First-principles data

At the r2SCAN meta-GGA level, rhombohedral Ta3Ru8Al (R3m) shows a volume of 15 Å³ per atom.
At the PET-OMat-S (machine-learned potential) level, hexagonal Ba2Mn2Sb2O (P6_3/mmc) (-0.5% uniaxial strain parallel to [0001]) shows a volume of 29 Å³ per atom. Experiment gives unstrained Ba2Mn2Sb2O (P63/mmc) a volume of 27.50 Å³/atom (diffraction).
According to r2SCAN meta-GGA, orthorhombic Nb3MoO8 (Cmmm) has a volume of 12 Å³ per atom.
According to r2SCAN meta-GGA, zinc-blende GaAs (F-43m) (+2.4% biaxial strain in the (110) plane) has a volume of 24 Å³ per atom. As measured, unstrained GaAs (F-43m) has a volume of 22.59 Å³/atom (diffraction).
At the DFT (PBE) level, LuScTa2O8 (P2) (+0.8% biaxial strain in the (001) plane) shows a volume of 12 Å³ per atom.
At the DFT (PBE) level, trigonal NbMoN2 (P-3m1) (+3% uniaxial strain parallel to [0001]) shows a volume of 11 Å³ per atom.
According to DFT (PBE), cubic ordered Mg0.75Zn0.25Te (Pm-3m) has a volume of 26 Å³ per atom.
According to CHGNet 0.3.0 (machine-learned potential), MgZnTe2 (P3m1) (-0.8% biaxial strain in the (0001) plane) has a volume of 32 Å³ per atom.